DFT results

C4H5N3O2 (P1), at 6 GPa | HSE06+D3(BJ) | calculated E$_{g}$: 3.03 eV
HfFe5 (F-43m), -1% biaxial strain in the (001) plane | PBEsol | volume: 12.3 Å³/atom
PtLi2Cl6 (Fm-3m, No. 225) | LDA | volume: 21.7 Å³/atom
ScPdSn$_{2}$ (P4/nmm, #129) | PET-OMat-S (machine-learned potential) | C$_{44}$: 30.58 GPa | ν (Hill average): 0.322 | polycrystalline longitudinal sound velocity: 3.794 km/s | aggregate shear-wave velocity V$_{S}$: 1.945 km/s | Debye temperature Θ$_{D}$ from the average sound velocity: 234.0 K
Al$_{7}$As$_{3}$Sb$_{4}$ (R3, #146), on the lattice of Ga7As3Sb4 | PBEsol | harmonic mean of the directional hole effective masses: 0.211 mₑ
Ti$_{3}$Cu$_{2}$In$_{3}$ (P-62m, #189), +1.6% biaxial strain in the (0001) plane | SevenNet-l3i5 (machine-learned potential) | volume: 18.0 Å³/atom
HfZrTiTe$_{6}$ (Cm, #8) | mBEEF | density of states within about 0.2 eV of the Fermi energy: 0.283 states/eV per atom
CaAl$_{2}$Te$_{4}$ (I422, #97), +1% biaxial strain in the (110) plane | PBEsol | strain energy per atom: 1.233 meV per atom | average in-plane stress (σ$_{xx}$ + σ$_{yy}$)/2 (tensile > 0): 0.714 GPa
MgCdZn$_{2}$S$_{4}$ (I-4m2, #119) | PBEsol | density of states within about 0.2 eV of the Fermi energy: 0.074 states/eV per atom
Mg$_{2}$Cd$_{5}$Te$_{7}$ (R3m, #160), +2.25% biaxial strain in the (0001) plane | HSE06 | out-of-plane strain normal to (0001): -1.710 %
Rh$_{5}$MgAl$_{4}$ (P4/mmm, #123) | HSE06 | calculated E$_{g}$: 0.00 eV
C$_{6}$H$_{18}$Si$_{2}$S (C2/c, #15) | PBE0 | calculated minimum direct band gap: 6.733 eV
AuBi (Cmmm, #65), on the lattice of AuIn | PBEsol+SOC | calculated E$_{g}$: 0.00 eV
MnPtNiIn (F-43m, #216), at 4 GPa | PBEsol | calculated E$_{g}$: 0.00 eV
TaMn$_{2}$In (P4/mmm, #123) | PET-OMat-S (machine-learned potential) | minimum optical phonon frequency ω$_{min}$ at the Γ point (imaginary modes negative): 103.7 cm⁻¹
Rb$_{3}$ReO$_{4}$ (Imm2, #44) | PBEsol | minimum optical phonon frequency ω$_{min}$ at the Γ point (imaginary modes negative): -31.38 cm⁻¹ | relative permittivity ε$_{r}$ (electronic contribution, averaged over directions): 3.279 | n$_{avg}$ (long-wavelength limit, mean over directions): 1.811
Li$_{2}$HfF$_{6}$ (P-31m, #162) | vdW-DF3-opt2 | calculated E$_{g}$: 7.62 eV
C6Br6 (P21/c) | PET-OMat-S+D3(BJ) (machine-learned potential) | volume: 21.8 Å³/atom
Ga$_{2}$AlPSe$_{3}$ (Cm, #8) | evGW@r2SCAN | calculated minimum direct band gap: 2.260 eV
HfTi$_{2}$VN$_{4}$ (Cm, #8), on the lattice of HfZr2VN4 | PBEsol | calculated E$_{g}$: 0.00 eV
ScAsO$_{4}$ (P2$_{1}$/c, #14) | r2SCAN | calculated minimum direct band gap: 2.581 eV
Mo3VSe8 (Imm2) | LDA | calculated E$_{g}$: 0.00 eV
Au2CoSn (F-43m) | rev-vdW-DF2 (remark: doubtful: it includes the strain energy of another functional's geometry) | E$_{form}$: 0.16 eV per atom
Fe$_{2}$Ni (Immm, #71), +2% biaxial strain in the (010) plane | PBEsol+DMFT | highest long-lived on-site d-electron moment in the paramagnetic (PM) phase: 1.736 Bohr magnetons | instantaneous d-shell moment (maximum over sites): 2.358 Bohr magnetons | mass enhancement factor: 3.809
NbZrTi$_{2}$O$_{8}$ (P422, #89) | SevenNet-l3i5 (machine-learned potential) | E$_{form}$: -2.88 eV per atom
CdHg$_{3}$Zn$_{4}$Se$_{8}$ (P3m1, #156), +1.6% biaxial strain in the (10-10) plane | HSE06 | volume: 26.6 Å³/atom
In$_{4}$GaAsSb$_{4}$ (Imm2, #44), +1.6% biaxial strain in the (001) plane | r2SCAN | lattice parameter a: 4.597 Å | length of lattice vector b: 4.597 Å | c-axis lattice parameter: 31.29 Å | density: 5.480 g cm⁻³ | mean NN distance: 2.757 Å | distance from arsenic to the closest atom in its first coordination shell: 2.706 Å
HfNiGe (P2$_{1}$/m, #11) | r2SCAN | relative energy E$_{rel}$ (reference: Pnma structure): 4.77 meV per atom
SrCuMnGe$_{2}$ (F222, #22), I-4m2 order | r2SCAN | magnetic moment: 0.80 μB per atom
Ru4Co2NiAl7 (C2/m) | PBEsol | lattice parameter a: 12.40 Å | length of lattice vector b: 4.127 Å | c-axis lattice parameter: 8.752 Å | density: 7.332 g cm⁻³ | mean NN distance: 2.496 Å | cell angle beta (conventional cell): 128.9 °
C$_{10}$HgMn$_{2}$O$_{10}$ (P-1, #2) | r2SCAN+rVV10 | lattice parameter a: 6.092 Å | length of lattice vector b: 6.114 Å | c-axis lattice parameter: 9.247 Å | density: 2.895 g cm⁻³ | mean NN distance: 1.267 Å | distance from oxygen to the closest atom in its first coordination shell: 1.144 Å; vs experimental value: a = 6.325 Å (single crystal, single-crystal X-ray diffraction, on the paper's own axes)
ZnVO$_{3}$ (C2/c, #15), spins alternating (001) planes | SOGGA | density of states within about 0.4 eV of the Fermi energy: 0.550 states/eV per atom | largest single-site spin moment (m$_{max}$): 1.137 Bohr magnetons